DFT results

Within PBE, hexagonal WC is found to have an average volume per atom of 10.5 Å^3/atom. As measured, WC (P-6m2) has a volume of 10.32 Å³/atom (diffraction).
Within r²SCAN+rVV10, MnCu6La4S10 [P-1] is found to have an average volume per atom of 19.1 Å^3/atom. Experimentally, it has a volume of 19.36 Å³/atom (diffraction).
Within HSE06 with spin-orbit coupling, BiTlTe2 [R-3m] (at the r2SCAN+rVV10 geometry) is found to have a calculated energy gap of 0.00 eV.
Ti3SiC2 [P6_3/mmc] was studied in HSE06+D3, where its bulk modulus B0 equals 225 GPa. In the lab, Ti3SiC2 (P63/mmc) shows a bulk modulus of 206 GPa (MAX phase).
half-Heusler NiMnSb was studied in vdW-DF3-opt2, where its lattice parameter a equals 5.867 Å. Experiment gives it a = 5.9 Å (C1).
Within B3LYP, chalcopyrite MnGeAs2 (remark: in its own antiferromagnetic order) is found to have a net magnetization of 0.00 μ_B/atom.
Within r²SCAN+D3, AsSeI [P21/c] is found to have a lattice parameter a of 8.944 Å, a unit-cell parameter b of 4.127 Å, a cell parameter along the c axis of 13.021 Å and a unit-cell angle β of 130.67 deg.
Within MS2, La5Si3 [I4/mcm] is found to have a formation energy per atom of -0.58 eV per atom.
Within MS2, YB6 [Pm-3m] is found to have a rigidity modulus μ of the isotropic aggregate of 83.7 GPa, a Young's modulus (isotropic average) of 218 GPa, a polycrystalline Poisson's ratio ν of 0.300, a stiffness matrix element C11 of 488 GPa, a stiffness matrix element C12 of 27.8 GPa and a stiffness matrix element C13 of 27.8 GPa. When YB6 (Pm-3m) is measured, the Young's modulus is 383 GPa.
Within revPBE+D3, DyAs [Fm-3m] is found to have a lattice parameter a of 5.717 Å. As measured, it has a = 5.789 Å (NaCl structure).
Within PBE, VDyO4 [I4_1/amd] is found to have a bulk modulus B0 of 129 GPa. Experimentally, it has a bulk modulus of 140 GPa (from the elastic constants).
monticellite (MgCaSiO4) [Pnma] was studied in B3LYP, where its stiffness matrix element C33 equals 224 GPa, its stiffness matrix element C44 equals 58.9 GPa and its stiffness matrix element C66 equals 52.2 GPa.
L12 AlZr3 was studied in AM05, where its Zr spin moment equals 0.00 μB.
Mo2S3 [P2_1/m] was studied in LAK, where its formation energy per atom equals -0.79 eV per atom. Experimentally, it has a formation enthalpy of -407.1 kJ/mol (298.15 K, from regression of equilibrium data, high-temperature equilibrium data).
rock-salt EuSe was studied in r²SCAN+D4, where its calculated energy gap equals 0.00 eV. Experimentally, EuSe (Fm-3m) has a band gap of 1.8 eV (NaCl structure, 4f7 to 4f6(5d6s)1 gap).
Within AM05, IrCaO3 [Cmcm] is found to have a stiffness matrix element C33 of 353 GPa, a stiffness matrix element C44 of 60.9 GPa and a stiffness matrix element C66 of 57.9 GPa.
Within OFR2, D023 ZrAl3 [I4/mmm] is found to have a formation energy per atom of -0.51 eV per atom. Experimentally, it has a formation enthalpy of -206 kJ/mol (at 298 K, by solution calorimetry).
Within PBE, Ta2Ba3Se9 [P2_1/c] is found to have a lattice parameter a of 7.431 Å, a unit-cell parameter b of 12.673 Å, a cell parameter along the c axis of 17.845 Å and a unit-cell angle β of 96.94 deg. As measured, Ta2Ba3Se9 (P21/c) has a = 7.358, b = 12.374, c = 17.593 Å (monoclinic Ba3TM2Se9 type, 273 K, single-crystal XRD, on the paper's own axes).
Within r²SCANh, spinel Cr2CdS4 is found to have a formation energy per atom of -1.08 eV per atom.
lithiophilite (MnLiPO4) was studied in r²SCAN+U, where its Mn spin moment equals 4.25 μB. When MnLiPO4 (Pnma) is measured, the ordered moment is 5.2 μB (olivine, for Mn, neutron diffraction).
Within SCAN, 9R-RuBaO3 [R-3m] is found to have a lattice parameter a of 5.764 Å and a cell parameter along the c axis of 21.505 Å. Measurements on it find a = 5.75, c = 21.6 Å (9R, ceramic).
Mn2BiO5 [Pbam] was studied in MS2, Reuss's bound, as under hydrostatic pressure, where its bulk modulus B0 equals 147 GPa. Experiment gives it a bulk modulus of 138 GPa (synchrotron powder XRD in diamond anvil cell).
Bi4GeTe7 [P-3m1] was studied in HSE06+D3, where its calculated energy gap equals 0.73 eV. Measurements on Bi4GeTe7 (P-3m1) find a band gap of 0.17 eV (layered, alternating Bi2Te3 quintuple and GeBi2Te4 septuple layers, PbBi4Te7 type, single crystal, 23 K, ARPES).
Within r²SCAN0, perovskite NiKF3 [Pm-3m] is found to have a rigidity modulus μ of the isotropic aggregate of 49.4 GPa, a Young's modulus (isotropic average) of 126 GPa, a polycrystalline Poisson's ratio ν of 0.274, a stiffness matrix element C11 of 178 GPa, a stiffness matrix element C12 of 49.8 GPa and a stiffness matrix element C13 of 49.8 GPa. Experimentally, it has a shear modulus of 45.6 GPa (cubic perovskite, 298 K, Hill average of measured single-crystal elastic constants, ultrasonic pulse) and a Poisson's ratio of 0.273 (perovskite, 298 K, Hill average of measured single-crystal constants, ultrasonic pulse).
Within LDA, wurtz-stannite ZnCu2SiS4 is found to have a calculated energy gap of 1.44 eV. Experiment gives ZnCu2SiS4 (Pmn21) an optical gap of 3.25 eV (orthorhombic wurtz-stannite, optical band edge).
CdCl2 [R-3m] was studied in revPBE+D3 (remark: the highest of several in any direction), where its LO(Γ) frequency equals 230 cm^-1.
orthorhombic Ca2Ge was studied in rVV10, where its formation energy per atom equals -0.63 eV per atom.
trigonal ZrLi2F6 was studied in PBE+D3 (remark: the highest of several in any direction), where its LO(Γ) frequency equals 614 cm^-1.
NiBaF4 [Cmc2_1] was studied in B3LYP (remark: in its own antiferromagnetic order), where its net magnetization equals 0.00 μ_B/atom.
Within r²SCANh, rock-salt PbSe [Fm-3m] is found to have a bulk modulus B0 of 53 GPa. In experiments on it, the bulk modulus is 47.7 GPa (cubic, from elastic constants).
rock-salt RbF [Fm-3m] was studied in RPBE, where its lattice parameter a equals 5.923 Å. Measurements on it find a = 5.64 Å (298 K).
Within r²SCAN, rock-salt CrN [Fm-3m] is found to have a calculated direct gap Eg^dir of 0.62 eV.